Task: estimate the HSEsol result for C54-titanium disilicide (+1.2% uniaxial strain parallel to [100]).
Answer: atomic volume 13.7 Å³/atom
In experiments on unstrained TiSi2 (Fddd), the volume is 14.14 Å³/atom (diffraction).